First-principles data

Q: What does GGA-PBEsol give for hexagonal InScK2O4 (space group P-6m2, hexagonal) (+1% (0001) biaxial strain)?
A: The effective mass of electrons is 0.49 m_0.

In experiments on C2H8N2 (P21/c) at ambient pressure, the volume is 7.48 Å³/atom (296 K, diffraction).
Q: What does r2SCAN+D3(BJ) give for monoclinic C2H8N2 (space group P21/c, monoclinic) (at 2 GPa)?
A: The volume per atom is 6 Å3/atom.

Task: estimate the r²SCAN result for orthorhombic Cu2SrSiTe4 (space group I222, orthorhombic).
Answer: ρ_calc 5.265 g/cm³, ⟨d_NN⟩ 2.624 Å, unit cell dimension a 7.024 Å, cell length b 7.914 Å, unit cell dimension c 8.547 Å and mean distance between the strontium site and the 8 closest atoms 3.520 Å

Measurements on MgAl2O4 (Cmcm) find a = 2.798, b = 9.253, c = 9.446 Å (single crystal, single-crystal X-ray diffraction, on the paper's own axes). Measurements on MgAl2O4 (spinel) find a density of 3.56 g/cm³ (fused grain, 70.6% Al2O3, 28.8% MgO).
Task: estimate the r²SCAN result for orthorhombic MgAl2O4 (magnesium aluminate) (space group Cmcm, orthorhombic).
Answer: unit cell dimension a 2.771 Å, cell length b 9.158 Å, unit cell dimension c 9.365 Å, ρ_calc 3.977 g/cm³, ⟨d_NN⟩ 1.897 Å and d_min(Al–first shell) 1.835 Å

Task: estimate the GGA-PBEsol result for orthorhombic Y2SiO5 (yttrium orthosilicate) (space group Pnma, orthorhombic).
Answer: hole effective mass (harmonic mean over directions) 1.911 m_0

Q: What does r²SCAN give for orthorhombic ZnCd2Mg2Te5 (space group Imm2, orthorhombic)?
A: The onset of the high-absorption region (α ≥ 10/μm) is 2.863 eV, the reflectance R at λ = 589 nm is 24.48 %, the index of refraction at 589 nm is 2.956, the absorption index k at 589 nm is 0.078, the index of refraction at 193 nm is 1.844 and the absorption index k at 193 nm is 2.267.

Q: What does MS0 give for anatase TiO2 (space group I41/amd) (-1% uniaxial strain along [100])?
A: The median energy of optical transitions is 6.113 eV, the strain energy is 1.079 meV atom⁻¹ and the axial stress under uniaxial loading (tensile positive) is -2.788 GPa.

Task: estimate the B3PW91 result for Mg5TeSe4 (space group Immm) (+2% biaxial strain in the (100) plane).
Answer: computed band gap E_g 1.9 eV

Task: estimate the rVV10 result for tetragonal TaF4 (tantalum tetrafluoride) (space group I4/mmm, tetragonal).
Answer: bulk modulus K 54 GPa

Task: estimate the LDA result for tetragonal NiZrGe4 (space group P4/mmm, tetragonal) (-1% (001) biaxial strain).
Answer: D(E) averaged from about 0.2 eV below to about 0.2 eV above E_F 0.443 states/eV per atom

Q: What does HSE06@PBE give for In2Si2O7 (space group C2/m) (-1% uniaxial strain along [001])?
A: The computed minimum vertical band gap is 4.694 eV.

Q: What does MACE-MPA-0 (machine-learned potential) give for trigonal Zn2CdSe3 (space group P3m1, trigonal)?
A: The volume per atom is 26 Å3/atom.

Task: estimate the rVV10 result for Co3PtSe4S4 (space group C2/m).
Answer: volume per atom 18 Å3/atom

Q: What does r²SCAN give for rhombohedral Zn6MgSe5Te2 (space group R3m, rhombohedral)?
A: The volume per atom is 25 Å3/atom.

When SrCl2 (Fm-3m) is measured, the formation enthalpy is -828.4 kJ/mol (298 K).
Task: estimate the vdW-DF3-opt1 result for hexagonal SrCl2 (strontium chloride) (space group P63/mmc, hexagonal).
Answer: formation energy per atom -2.6 eV per atom

Task: estimate the LDA result for orthorhombic Cu3Pt2Co (space group Pmmm, orthorhombic).
Answer: volume per atom 12 Å3/atom

Q: What does HSE06 give for rhombohedral Al (aluminum) (space group R-3m, rhombohedral) (at 5 GPa)?
A: The D(E) averaged from about 0.2 eV below to about 0.2 eV above E_F is 0.339 states/eV per atom and the ⟨v_F⟩ is 14.23 10⁵ m/s.

Task: estimate the HLE17 result for CdZrN2 (space group I41/amd) (+1.5% uniaxial strain along [001], other dimensions held).
Answer: computed minimum vertical band gap 1.842 eV

Q: What does r2SCAN-L give for cubic GaCoRuZr (space group F-43m, cubic)?
A: The formation energy per atom is -0.5 eV per atom.

Task: estimate the r²SCAN result for orthorhombic ZnCa (space group Cmcm, orthorhombic).
Answer: D(E) averaged from about 0.4 eV below to about 0.4 eV above E_F 0.723 states/eV per atom

Task: estimate the r²SCAN result for orthorhombic FeCaF5 (space group Immm, orthorhombic).
Answer: formation energy per atom -3.3 eV per atom

Task: estimate the HSEsol result for monoclinic CuAgCo2 (space group Cm, monoclinic).
Answer: computed band gap E_g 0.0 eV

Task: estimate the PBE0 result for orthorhombic Cr2OSBr2 (space group Pmmn, orthorhombic).
Answer: magnetic moment per atom 1.0 μB/atom

Q: What does PET-OMat-S (machine-learned potential) give for monoclinic InV2O6 (space group C2/m, monoclinic)?
A: The VRH shear modulus G is 59.56 GPa, the Young's modulus (Voigt–Reuss–Hill average) is 154.6 GPa, the Poisson's ratio (Hill) is 0.298, the longitudinal acoustic velocity (polycrystalline average) is 6.550 km/s, the speed of sound (shear waves, polycrystal) is 3.515 km/s and the Debye temperature from elastic constants is 510.9 K.